Calculated properties

At the r2SCAN level, BeV$_2$O$_6$ (No. 96) shows a D$_{calc}$ of 2.57 g/cc, a signed distance to the hull of all other phases (positive above) of -9 meV per atom and an atomisation energy per atom of 5.92 eV atom⁻¹. At the HSE06 level, Rb2In3 (I4/mmm) shows a theoretical E$_{gap}$ of 0.50 eV. At the r²SCAN+rVV10 level, MgSO$_3$·5H$_2$O (No. 1) (no spin) shows a formation energy per atom of -1.31 eV atom⁻¹. At the r²SCAN+D4 level, 2H-WS$_2$ shows a D$_{calc}$ of 7.53 g/cc and a signed distance to the hull of all other phases (positive above) of -921 meV per atom. Experiment gives it a density of 7.5 g/cm³ (C7). According to r2SCAN, LiCoSb (No. 216) has an average volume per atom of 18.2 Å^3/atom. At the r2SCAN level, LiB3C (P4/mbm) shows a magnetic moment per atom of 0.00 μB/atom. According to HSE06, TlInS2-III (P63/mmc) has a theoretical E$_g$ (direct) of 2.01 eV. Experimentally, TlInS2 (monoclinic layered, C2/c) has a smallest direct gap of 2.28 eV (300 K, optical measurements). According to r2SCAN, SrCaCu (No. 11) has a D$_{calc}$ of 3.07 g/cc, an atomisation energy per atom of 2.65 eV atom⁻¹ and an electronic DOS g(E$_F$) of 0.77 per eV per atom. According to r²SCAN+rVV10, ZnCo(OH)$_4$ (No. 8) has a D$_{calc}$ of 4.04 g/cc, a signed distance to the hull of all other phases (positive above) of 47 meV per atom and an atomisation energy per atom of 3.92 eV atom⁻¹. At the PBE level, K2HgO2 (I4/mmm) shows a theoretical E$_g$ (direct) of 2.19 eV. At the r²SCAN+D3 with independent particles and HSE06's gap, where absorption reaches 1 per μm level, LuSb3F12 (Cm) (gap: HSE06, wavelength: 589, thickness: 500) (remark: by direct transitions alone, 0.26 eV above the indirect gap) shows an absorption onset (α = 1 μm⁻¹) of 6.33 eV. At the r2SCAN level, Ca2CuZn (Amm2) shows a D$_{calc}$ of 3.48 g/cc, a signed distance to the hull of all other phases (positive above) of 2 meV per atom, an atomisation energy per atom of 2.56 eV atom⁻¹ and an electronic DOS g(E$_F$) of 0.62 per eV per atom. At the r2SCAN level, ZnBeS2 (F-43m) shows a D$_{calc}$ of 3.38 g/cc, a signed distance to the hull of all other phases (positive above) of 51 meV per atom and an atomisation energy per atom of 3.85 eV atom⁻¹. At the HSE06 level, KHBPO$_5$ (No. 1) shows a theoretical E$_{gap}$ of 8.17 eV. At the r2SCAN level, RuRhIn2 (Fm-3m) (no spin) shows a D$_{calc}$ of 10.99 g/cc, an atomisation energy per atom of 4.42 eV atom⁻¹ and an electronic DOS g(E$_F$) of 0.31 per eV per atom. According to r²SCAN+D4, NH$_4$P (No. 14) has a D$_{calc}$ of 1.31 g/cc and a signed distance to the hull of all other phases (positive above) of 85 meV per atom. At the r2SCAN level, Mg$_3$MoO$_6$ (No. 146) shows a formation energy per atom of -2.64 eV atom⁻¹. At the DD-r²SCANH with spin-orbit coupling level, Cs$_2$TlBiF$_6$ (No. 225) shows a theoretical E$_{gap}$ of 4.24 eV. According to HSE06, double perovskite Ba$_2$ScTaO$_6$ has a formation energy per atom of -3.32 eV atom⁻¹. According to PBE0, half-Heusler ZrPtSn has a theoretical E$_{gap}$ of 1.97 eV. At the r²SCAN+U level, Na$_2$FeO$_4$ (No. 227) shows a formation energy per atom of -1.26 eV atom⁻¹. Experimentally, Na2FeO4 (phase not stated) has a formation enthalpy of -251 kcal/mol, or -1.55 eV/atom. At the r²SCAN+U level, CoO$_2$ (No. 33) shows a theoretical E$_g$ (direct) of 1.54 eV. According to r²SCAN+rVV10, Cu$_3$FeCl$_6$ (No. 148) has a D$_{calc}$ of 4.04 g/cc and an atomisation energy per atom of 3.35 eV atom⁻¹. According to r²SCAN+rVV10, KMgI$_3$ (No. 194) has an average volume per atom of 38.6 Å^3/atom. At the r²SCAN+rVV10 level, CsCuBr$_3$ (No. 140) shows a shear modulus of 10 GPa and a tensile modulus of 25.7 GPa. At the r²SCAN+rVV10 level, BaFe$_2$OSe$_2$ (No. 59) shows a formation energy per atom of -1.40 eV atom⁻¹. According to PBE, CrBS3 (R-3) has a magnetic moment per atom of 0.00 μB/atom. According to r2SCAN, Lu2SnS4 (Fd-3m) has an average volume per atom of 26.2 Å^3/atom. According to r2SCAN, Re2CoRu (Pmm2) has a largest site-resolved magnetic moment of 1.23 Bohr magnetons, a J$_s$ of 0.00 T, an absolute value of the spin polarization at E$_F$ of 0.0 % and an energetic preference for ferromagnetism over the lowest-lying alternative ordering of -57 meV per magnetic atom. At the HSEsol level, BaBeSi$_2$Te$_6$ (No. 1) shows a theoretical E$_{gap}$ of 1.52 eV. According to r2SCAN, Tl$_2$PtF$_6$ (No. 164) has a formation energy per atom of -1.86 eV atom⁻¹. According to r²SCAN+rVV10, ThZr2I6 (P63/mcm) has a first-step mass loss due to I release of 32.4 %.